Simulation summary

[PET-MAD-S 1.6 (machine-learned potential)] ordered Ga0.5Al1.5O3 in R3, #146, +1.5% biaxial strain parallel to (11-20): energy relative to the unstrained structure = 5.598 meV atom⁻¹, ⟨σ∥⟩ (tension positive) = 6.647 GPa
[PBEsol] epsilon-Cu3Sn in Pmmn: cell volume per atom = 13.9 Å3/atom [expt.: volume 14.05 Å³/atom (diffraction)]
[TPSS] TaVN2 in P3m1, #156: near-Fermi-level density of states (DOS, window half-width ≈ 0.4 eV) = 0.553 states/eV per atom
[PBEsol] InAl2N3 in Cmc2_1, #36: theoretical energy band gap = 2.24 eV
[PBEsol] Mn2IrCo in C2/m, #12 (remark: not the ground state): shortest bond length from Ir to its first coordination sphere = 2.513 angstrom, maximum distance from Ir to its first-shell neighbors = 2.560 angstrom
[RPBE] B2 MgAu in Pm-3m, #221: near-Fermi-level density of states (DOS, window half-width ≈ 0.2 eV) = 0.295 states/eV per atom, ⟨vF⟩ = 13.27 10⁵ m/s
[PBEsol] ordered In0.5Ga0.5N in Cm, #8, uniaxial strain ∥ [001]: -1.5%: average electron effective mass = 0.07 mₑ
[SevenNet-0+D3(BJ) (machine-learned potential)] NaMgHI2 in P2/m: compression modulus = 30 GPa
[rev-vdW-DF2] ordered PbS0.25Se0.75 in Pm, #6, under 6 GPa: mh* (harmonic average over directions) = 0.150 mₑ
[PBE+D3(BJ)] InPS2Te2 in C2, #5, ε_biax = -3% in the (001) plane, all other strains zero: nearest-neighbor distance averaged over all atoms = 2.305 angstrom, shortest bond length from Te to its first coordination sphere = 2.516 angstrom, maximum distance from Te to its first-shell neighbors = 2.761 angstrom
[PBE] CoNiAl2 in Cmmm, #65, +0.5% biaxial strain parallel to (001): cell volume per atom = 11.9 Å3/atom
[revPBE] NbMo2 in P-3m1, #164: formation energy from the elements = 0.29 eV per atom
[MACE-MPA-0 (machine-learned potential)] Co3PdMn2 in P3m1, #156: cell volume per atom = 12.0 Å3/atom
[PBE] AgCu2AuSn2 in I4mm, #107: formation energy from the elements = 0.02 eV per atom
[PET-OMat-S (machine-learned potential)] MnFeAs in P-62m, #189, +1.5% biaxial strain parallel to (10-10): cell volume per atom = 13.3 Å3/atom [expt.: unstrained MnFeAs (P-62m): volume 13.38 Å³/atom (diffraction)]
[PBE] Rb4Ni6AuSn2 in R-3m, #166: total magnetic moment per atom = 0.25 μ_B/atom
[PBEsol] RuFeS4 in P2/m, #10, ε_biax = +1.5% in the (010) plane, all other strains zero (remark: doubtful): ε(0) = 25.8
[LDA (VWN)] LaCrGe3 in P6_3/mmc, #194, FM ordering: near-Fermi-level density of states (DOS, window half-width ≈ 0.4 eV) = 0.473 states/eV per atom, spin polarization P close to the Fermi level = -5.22 %, maximum local spin moment = 1.379 μB [expt.: LaCrGe3 (hexagonal BaNiO3-type, P63/mmc): ordered moment 1.25 μB (for Cr)]
[HSE06@PBE] ordered NaTa0.5Nb0.5O3 in R-3, #148, uniaxial strain ∥ [0001]: -2%: theoretical lowest direct bandgap = 4.114 eV
[r²SCAN] PbHgS2 in P3m1, #156 (remark: doubtful): cell volume per atom = 30.5 Å3/atom
[PBE+D3(BJ)] AlS in P6_3mc, #186: ε(0) = 7.9
[PBE] ordered Hf0.25Ti0.75Si0.75Ge0.25 in Pm, #6: formation energy from the elements = -0.73 eV per atom
[GW (G0W0 from PBE)] zinc-blende Si0.5Ge0.5: theoretical energy band gap = 1.06 eV [expt.: Si0.5Ge0.5 (alloy, amorphous): optical gap 1.43 eV (film, hydrogenated a-Si,Ge:H, about 50 at.% Ge, magnetron sputtered, Tauc plot)]
[PBE] V6Pt7Ga16 in Fm-3m, #225: total magnetic moment per atom = 0.23 μ_B/atom
[PBE] antifluorite K2Se, in the unit cell of K2S: ε(0) = 5.4
[PBEsol+SOC] YSi2 in P6/mmm, #191, ε_biax = +3% in the (0001) plane, all other strains zero: near-Fermi-level density of states (DOS, window half-width ≈ 0.2 eV) = 0.593 states/eV per atom
[LDA (VWN)] TaWS2Se2 in P3m1, at 2 GPa: near-Fermi-level density of states (DOS, window half-width ≈ 0.2 eV) = 0.442 states/eV per atom
[PBE] Sn2Pb3Si3 in Pm, #6 (remark: doubtful: it relaxed to a cell whose proportions differ from the given one's by over 8%): formation energy from the elements = 0.30 eV per atom
[vdW-DF-cx] SnCdS2, ultrathin sheet (remark: doubtful): electron affinity = 4.08 eV
[LDA] Ba2ZrSnO6 in P4/mmm, #123: theoretical energy band gap = 3.48 eV [expt.: BaZr0.5Sn0.5O3 (alloy, Pm-3m): band gap 4.2 eV (UV-vis diffuse reflectance at room temperature)]
[PET-OMat-S (machine-learned potential)] ordered Hf0.5Zr0.5Mo2N3 in P3m1, #156: minimum optical phonon frequency ω_min at the Γ point (imaginary modes negative) = 81.55 cm⁻¹
[GFN1-xTB (tight binding)] NbMo2ReS8, ultrathin sheet: average electron effective mass = 0.87 mₑ